* rhombohedral Cu1 O3 Ta1 in R$\bar{3}$c: DFT-r2SCAN computed bandgap energy 0.9 eV; vs experiment: band gap 2.23 eV (powder, diffuse reflectance)
* triclinic As11 Bi5 O23 in P1: r²SCAN+rVV10 heat of formation -1.3 eV/atom
* Th2CF in R-3m: r²SCAN+rVV10 mean atomic volume 18 Å^3/atom
* tetragonal Mg2 O3 Zn1 in I4/mmm: an optimally tuned hybrid (PBE-based, with a spin-orbit correction) computed smallest vertical gap minus fundamental gap at the optimally tuned hybrid level 0.84 eV
* tetragonal Co1 Ga6 Sr1(112) surface in P4/mmm, NSP calculation: DFT-r2SCAN electron work function 4.2 eV
* Fe4Ni5Pt3 in Pmmm, neutral Fe vacancy, Fe-rich: DFT-r2SCAN formation energy E$_f$ 1.5 eV
* hexagonal Co1 N2 Tc1 in P$\bar{6}$m2: DFT-r2SCAN heat of formation 0.0 eV/atom
* orthorhombic ordered Ge$_{0.875}$Si$_{0.125}$O$_2$ in Pmmm: DFT-r2SCAN bulk modulus K 258 GPa
* Ag16Cd8PtGe7S32 in P1: r²SCANh mean atomic volume 23 Å^3/atom
* trigonal N12 Zr11 in P$\bar{3}$m1: DFT-r2SCAN total magnetic moment per atom 0.0 Bohr magnetons per atom
* CsCuHfTeS2 in Cmcm: r²SCAN+rVV10, with faces that a learned potential relaxed and DFT didn't nanoparticle formation energy ΔE$_f$ at a size of 5 nm, using slab models relaxed only with a machine-learned interatomic potential -1.174 eV/atom
* tetragonal B1 Li1 S2 in I$\bar{4}$2d: DFT-r2SCAN shear modulus G 41 GPa, Young's modulus 105 GPa
* trigonal Hg4 S1 Te3 Ti2 in P$\bar{3}$m1: DFT-r2SCAN heat of formation -0.6 eV/atom
* tetragonal Be1 Ge2 N4 Zn1 in I$\bar{4}$: DFT-r2SCAN theoretical density 5.59 g/cc, energy above the lowest-energy combination of other phases 38 meV/atom, cohesive energy 4.54 eV/atom
* rhombohedral N4 Na1 Zr3 in R$\bar{3}$m: DFT-r2SCAN bulk modulus K 157 GPa
* Ta5C3N in Cm: DFT-r2SCAN theoretical density 14.77 g/cc, energy above the lowest-energy combination of other phases 71 meV/atom, cohesive energy 8.28 eV/atom, DOS at the Fermi level 0.28 per eV per atom
* tetragonal Be1 C1 O3 in I4$_1$/acd: r²SCAN+rVV10 total magnetic moment per atom 0.0 Bohr magnetons per atom
* monoclinic Mg8 O17 Ta4 in C2, NSP calculation: r²SCAN+U heat of formation -3.1 eV/atom
* Ti2TaN3 in Immm, (130) surface: DFT-r2SCAN γ$_{surf}$ 1.4 J m⁻²
* MgBe2N2 in P-3m1: DFT-r2SCAN heat of formation -1.2 eV/atom
* monoclinic O9 Sc2 V6 in C2/m: DFT-HSE06 heat of formation -2.8 eV/atom
* molybdomenite (PbSeO$_3$): an optimally tuned hybrid (PBE-based, with a spin-orbit correction) computed smallest vertical gap minus fundamental gap at the optimally tuned hybrid level 0.00 eV
* monoclinic Al1 N3 Sr3(11$\bar{1}$) surface in P2$_1$/c: the study of adsorption in HSE06+D4 (starting from r²SCAN+rVV10's structures) oxygen adsorption energy E$_{ads}$ at the HSE06-D4 level -0.06 eV, sulfur adsorption energy E$_{ads}$ at the HSE06-D4 level -2.73 eV, ΔE_O* − ΔE_S* at the HSE06-D4 level 2.67 eV
* orthorhombic Co1 Mn2 Sn1 in Imm2: DFT-r2SCAN mean atomic volume 15 Å^3/atom